{"compound": "cubic La2O6RuTi", "space_group": "#225", "method": "AM05", "calculated direct gap Eg,dir [eV]": 0.995}
{"compound": "NaPb3", "space_group": "P4/mmm", "method": "DFT (PBEsol)", "bulk modulus [GPa]": 38}
{"compound": "2H-SiC", "space_group": "P63mc", "method": "PET-OMat-S (machine-learned potential)", "c44 [GPa]": 155.1, "Hill-averaged Poisson ratio": 0.155, "theoretical Vickers hardness (Hv, empirical model) [GPa]": 28.27, "polycrystalline longitudinal elastic wave velocity vl [km/s]": 12.03, "transverse sound velocity vt of the polycrystalline aggregate [km/s]": 7.686, "Debye temperature from elastic constants [K]": 1148, "observed": "SiC (3C, F-43m): Debye temperature = 1200 K (300 K); SiC (phase not stated): Poisson's ratio = 0.17 (dense ceramic), Vickers hardness = 2600 kgf/mm², longitudinal speed of sound = 12200 m/s (ceramic, ultrasonic pulse-echo), transverse speed of sound = 7.49 km/s"}
{"compound": "hexagonal WN (tungsten mononitride)", "space_group": "#186", "system": "-1.2% biaxial strain in the (10-10) plane", "method": "DFT (PBEsol)", "volume per atom [Å^3/atom]": 11.5, "observed": "unstrained WN (P-6m2): volume = 10.23 Å³/atom (diffraction)"}